Computed values

Y$_{2}$SnC (space group #194), ε_[11$\bar{2}$0] = -2.4%, uniaxial by PET-OMat-S (machine-learned potential) → strain energy E$_{s}$ 5.612 meV/atom, axial stress under uniaxial loading (tensile positive) -3.310 GPa
Sb3GaPAs3 (space group Cm) by DFT-r2SCAN → calculated VBM–CBM gap 0.00 eV
MgCd$_{4}$Zn$_{3}$Te$_{8}$ (space group #156) by SCAN (remark: doubtful: it includes the strain energy of another functional's geometry) → enthalpy of formation -0.52 eV/atom
PbSnZnSe$_{3}$ (space group #156) by DFT-PBEsol → V/N 30.6 Å3/atom
CsCdInP$_{2}$ (space group #12) by PET-MAD-S 1.6 (machine-learned potential) → incompressibility 29 GPa
Nb$_{2}$Co$_{4}$Pt$_{3}$ (space group #164) by DFT-HSE06 → average DOS within approximately ±0.2 eV of the Fermi level 0.326 states/eV per atom, spin polarization near the Fermi level 24.28 %, max. atomic spin moment m$_{s}$ 2.081 μB
Y$_{3}$CoZn$_{2}$ (space group #123) by r2SCAN+rVV10 → net magnetization 0.09 μB per atom
NbIr2Co (space group P4/mmm) by DFT-PBEsol → a 3.819 angstrom, length of lattice vector c 3.760 angstrom, theoretical density 16.24 g/cm^3, average nearest-neighbor distance 2.679 angstrom
Zr$_{3}$V (space group #63) by DFT-r2SCAN → theoretical density 6.468 g/cm^3, average nearest-neighbor distance 2.822 angstrom, a 9.918 angstrom, cell length b 10.06 angstrom, length of lattice vector c 3.340 angstrom, average distance from the Zr site to its 14 nearest neighbors 3.249 angstrom
NaLi$_{2}$YP$_{2}$ (space group #164) by TASK → harmonic average of the effective mass of holes over crystal directions 0.370 m0
Fe5Si (space group P-62m), -0.5% biaxial strain in the (0001) plane by DFT-PBEsol → a 4.202 angstrom, length of lattice vector c 3.980 angstrom, theoretical density 8.384 g/cm^3, average nearest-neighbor distance 2.420 angstrom, distance from silicon to the closest atom in its first coordination shell 2.426 angstrom, distance from silicon to the furthest atom in its first coordination sphere 2.429 angstrom
As$_{3}$N$_{5}$ (space group #15), 20 GPa by DFT-HSE06 → calculated min. direct gap 3.021 eV, harmonic average of the effective mass of holes over crystal directions 1.000 m0
CsTlNaYCl6 (space group F-43m) by DFT-r2SCAN → enthalpy of formation -2.21 eV/atom
Pb$_{2}$BiTaO$_{6}$ (space group #12), biaxially strained by -2% in the (100) plane by MACE-MPA-0 (machine-learned potential) → strain energy E$_{s}$ 8.811 meV/atom, avg. in-plane stress (+ = tension) -4.679 GPa
Zr$_{2}$TiWSi$_{4}$ (space group #6) by rev-vdW-DF2 (remark: doubtful: it includes the strain energy of another functional's geometry) → enthalpy of formation -0.60 eV/atom
MnNi$_{2}$Li (space group #225) by DFT-PBEsol → theoretical density 6.791 g/cm^3, average nearest-neighbor distance 2.424 angstrom, a 5.597 angstrom, average distance from the Ni site to its 8 nearest neighbors 2.424 angstrom
NiPtBi3 (space group P21/m), -1.5% uniaxial strain along [001] by DFT-HSE06 → V/N 23.2 Å3/atom
HfZrNb$_{4}$Mo$_{2}$C$_{6}$ (space group #6) by PET-OMat-S (machine-learned potential) → Voigt–Reuss–Hill shear modulus 82.78 GPa, Young's modulus (Voigt–Reuss–Hill average) 223.0 GPa, Poisson's ratio (Voigt–Reuss–Hill average) 0.347, longitudinal sound velocity v$_{l}$ (polycrystalline) 6.451 km s⁻¹, polycrystalline shear wave velocity 3.124 km s⁻¹, θ$_{D}$ from elastic constants 448.5 K
MnPt$_{2}$Sb (space group #139), at the lattice parameters of MnRh$_{2}$Sb by PBEsol+DMFT → largest persistent d-electron local moment in the paramagnet 3.594 μB, largest instantaneous d-electron local moment 3.727 μB
Hf2ZrNbS8 (space group P3m1), at 8 GPa by r2SCAN+rVV10 → average DOS within approximately ±0.4 eV of the Fermi level 0.224 states/eV per atom
CaSn$_{2}$Te$_{3}$ (space group #164) by PET-OMat-S (machine-learned potential) → Voigt–Reuss–Hill shear modulus 22.62 GPa, Young's modulus (Voigt–Reuss–Hill average) 56.81 GPa, C11 66.07 GPa, C12 19.32 GPa, C13 29.84 GPa, C33 59.01 GPa
Mg$_{7}$In (space group #187) by MACE-MPA-0 (machine-learned potential) → V/N 22.8 Å3/atom
C$_{10}$H$_{9}$BrClNO$_{2}$ (space group #4), 2 GPa by r2SCAN+D3(BJ) → V/N 9.5 Å3/atom [expt.: C10H9BrClNO2 (P21) at ambient pressure: volume 10.69 Å³/atom (110 K, diffraction)]
IrSnSe$_{4}$ (space group #10) by HSE06+D3(BJ) → incompressibility 76 GPa
CdAl$_{2}$B$_{6}$ (space group #191) by PET-OMAD-S (machine-learned potential) → Voigt–Reuss–Hill shear modulus 65.96 GPa, Young's modulus (Voigt–Reuss–Hill average) 177.0 GPa, C11 511.6 GPa, C12 93.78 GPa, C13 34.75 GPa, C33 362.1 GPa
InAl$_{3}$BAs$_{5}$ (space group #160) by SCAN → calculated VBM–CBM gap 0.00 eV
Ca$_{2}$CoNi$_{3}$P$_{4}$ (space group #115) by BEEF-vdW → net magnetization 0.13 μB per atom
C$_{2}$H$_{5}$N$_{7}$O$_{4}$ (space group #14), 1 GPa by HSE06+D3(BJ) (remark: doubtful: the cell isn't fully relaxed) → V/N 9.1 Å3/atom [expt.: C2H5N7O4 (P21/c) at ambient pressure: volume 9.37 Å³/atom (153 K, diffraction)]
CdHgZn$_{2}$S$_{4}$ (space group #121) by DD-PBE0 → calculated min. direct gap 1.883 eV
Cd$_{4}$GeSiO$_{8}$ (space group #10) by rev-vdW-DF2 → calculated min. direct gap 0.625 eV
C$_{13}$H$_{16}$Ru (space group #19), 2 GPa by rVV10 → V/N 7.7 Å3/atom [expt.: C13H16Ru (P212121) at ambient pressure: volume 8.90 Å³/atom (150 K, diffraction)]
ScCoC (space group #131), spin-unpolarized by DFT-PBEsol → average DOS within approximately ±0.4 eV of the Fermi level 0.664 states/eV per atom, E − E(FM start) 2.49 meV per Co atom